DFT results

A (100) slab of NbSiC<sub>2</sub> [Pmn2<sub>1</sub>, #31] (film thickness 9.5 Å) was studied in rev-vdW-DF2, where its N(E) within ~0.2 eV of E<sub>F</sub> equals 0.324 states/eV per atom.

Within v2-sregTM, BaZnBiSb [C2/m, #12] is found to have a N(E) within ~0.4 eV of E<sub>F</sub> of 0.228 states/eV per atom.

The (110) surface of Ti8ZnSb2 [C2/m] (7.8 Å film) was studied in DFT (PBEsol), where its N(E) within ~0.2 eV of E<sub>F</sub> equals 1.329 states/eV per atom.

Within hybrid DFT (HSE06), Mn substituting for Cu in BaCuSi [P-6m2, #187] (site fraction 1/12) is found to have an energy of substitution of 0.00 eV.

Within RS-DDH, LiLa2FeO6 [R-3] (remark: not the ground state) is found to have a calculated max. energy gap near E<sub>F</sub> of 2.141 eV, a calculated energy of the lowest unoccupied state relative to the highest occupied state of 2.141 eV and a maximum site-projected spin moment of 2.671 Bohr magnetons.

Within hybrid DFT (HSE06), V5Mo4 [I4/mmm] (remark: doubtful: it includes the strain energy of another functional's geometry) is found to have an E<sub>form</sub> of -0.11 eV atom⁻¹.

Within TM, vanadium substituting for Au in A15 Ta<sub>3</sub>Au (12.5% V-doped) is found to have a N(E) within ~0.4 eV of E<sub>F</sub> of 1.012 states/eV per atom.

Ba<sub>3</sub>Bi<sub>2</sub>S<sub>8</sub> [P-3m1, #164] was studied in MS1, where its hole eff. mass (directional harmonic avg.) equals 2.186 m_0.

BaAg<sub>2</sub>GeS<sub>4</sub> [I-42m, #121] was studied in DFT (PBEsol), where its V/N equals 22.7 Å³ per atom. Experiment gives it a volume of 23.36 Å³/atom (diffraction).

Within vdW-DF3-opt2, a neutral H interstitial in SrPtGa6 [P4/mmm] (32-atom cell, from the pure elements) (remark: doubtful: it includes the strain energy of another functional's geometry) is found to have a defect formation enthalpy ΔH<sub>f</sub> of 0.50 eV.

A 2D sheet of PoBiBr [P3m1, #156] (3 ML) was studied in r2SCAN+D3(BJ), where its mean nearest-neighbour (NN) spacing equals 3.095 Å, its thickness excluding van der Waals radii equals 16.96 Å and its average spacing between neighboring layers equals 6.679 Å.

Within DFT (PBEsol), Ir at a substitutional site (site 2 of 2) in 4H-silver (site fraction 1/36) (remark: doubtful: the k-mesh, or the interpolation on it, may be too coarse) is found to have a N(E) within ~0.4 eV of E<sub>F</sub> of 0.331 states/eV per atom.